Computed values

Crystal, Space group, Case, Functional, Remark, Result, measured
InLaSe2, "P21/m, #11", -, DFT-PBEsol, doubtful, average high-frequency dielectric constant 13.43; polarization-averaged long-wavelength refractive index 3.664, -
PbSnSrTe3, "Imm2, #44", keeping the CaSnPbTe3 lattice, DFT-r2SCAN, -, computed lowest direct band-gap energy E_dir 1.180 eV, -
Ba3HfO9PbSn, "P3m1, #156", -, mBJ, -, average electron effective mass 0.35 m₀, -
BrINa2, "R-3m, #166", -, DFT-r2SCAN, -, volume 29.7 Å3/atom, -
NbPd, Pmma, -, DFT-r2SCAN, -, heat of formation -0.27 eV/atom, -
STeV, "P3m1, #156", -, HSE12s, -, total magnetic moment per atom 0.48 μB/atom, -
In5N2As2Sb, R3m, -, PET-OMAD-S (machine-learned potential), -, heat of formation 0.15 eV/atom, -
Bi4Se3, "R-3m, #166", keeping the Bi4Te3 lattice, DFT-PBEsol, -, nearest-neighbor distance averaged over all atoms 3.003 angstrom; mean radius of the first coordination shell around the selenium site 3.043 angstrom, -
TlBiS2, R3m, -, PET-OMat-S (machine-learned potential), -, minimum optical phonon frequency ω_min at the Γ point (imaginary modes negative) 34.93 cm⁻¹, -
InGaPAs, P2221, -, MACE-MPA-0 (machine-learned potential), -, volume 25.1 Å3/atom, -
Cd2HgMg2S5, "Imm2, #44", -, MACE-MPA-0 (machine-learned potential), -, VRH shear modulus G 16.06 GPa; aggregate Young's modulus Y (VRH) 43.64 GPa; polycrystalline Poisson's ratio ν (Hill average) 0.359; polycrystalline longitudinal sound velocity 4.173 km/s; S-wave velocity of the polycrystalline material 1.957 km/s; Debye temperature (elastic) 223.9 K, -
O4PbSr3, "Amm2, #38", under biaxial strain of +3% in the (100) plane, DFT-r2SCAN, without LO-TO splitting, highest-frequency Γ mode without LO–TO splitting 308 cm⁻¹, -
As4PdSr3, "Immm, #71", -, MACE-MPA-0 (machine-learned potential), -, VRH shear modulus G 24.14 GPa; aggregate Young's modulus Y (VRH) 61.49 GPa; polycrystalline Poisson's ratio ν (Hill average) 0.274; polycrystalline longitudinal sound velocity 3.912 km/s; S-wave velocity of the polycrystalline material 2.184 km/s; Debye temperature (elastic) 240.0 K, -
kesterite-type Cu2MgSe4Sn, -, "[110], [001] shear strain component = +4.5%", SevenNet-0 (machine-learned potential), without LO-TO splitting, highest-frequency Γ mode without LO–TO splitting 256 cm⁻¹, -
Ga2Ir3Zn, "P4/mmm, #123", -, MACE-MPA-0 (machine-learned potential), -, volume 14.1 Å3/atom, -
SnIn4S7, P-3m1, on the lattice of SnIn4Se7, r2SCAN+rVV10, -, nearest-neighbor distance averaged over all atoms 2.671 angstrom; mean radius of the first coordination shell around the sulfur site 2.761 angstrom, -
orthorhombic Mo2O8Zr, -, "uniaxially strained by +2% along [010], zero transverse strain", DFT-PBEsol, -, ε(0) 12.2, -
MoPt, P4/mmm, -, PET-OMat-S (machine-learned potential), without LO-TO splitting, highest-frequency Γ mode without LO–TO splitting 176 cm⁻¹, -
AuInNi, "Imma, #74", -, DFT-PBEsol, -, electronic DOS in a window of about ±0.2 eV centered on the Fermi energy 0.476 states/eV per atom; VRH shear modulus G 50.11 GPa; aggregate Young's modulus Y (VRH) 131.7 GPa; polycrystalline Poisson's ratio ν (Hill average) 0.315; polycrystalline longitudinal sound velocity 4.028 km/s; S-wave velocity of the polycrystalline material 2.095 km/s, -
L12 Ir3V, -, -, MS2, -, volume 13.6 Å3/atom, volume = 13.83 Å³/atom (diffraction)
Ge4SnTe5, Immm, -, DFT-PBEsol, -, volume 26.8 Å3/atom, -
SSeSi, "I212121, #24", -, DFT (LDA), -, heat of formation -0.56 eV/atom, -
AsBi3Se6, "R3m, #160", under biaxial strain of +1% in the (0001) plane, SevenNet-0+D3(BJ) (machine-learned potential), without LO-TO splitting, highest-frequency Γ mode without LO–TO splitting 178 cm⁻¹, -
CdAl2S4, P-42m, -, DFT-r2SCAN, -, minimum optical phonon frequency ω_min at the Γ point (imaginary modes negative) 84.65 cm⁻¹; average high-frequency dielectric constant 4.663; polarization-averaged long-wavelength refractive index 2.159; extraordinary minus ordinary refractive index 0.009, -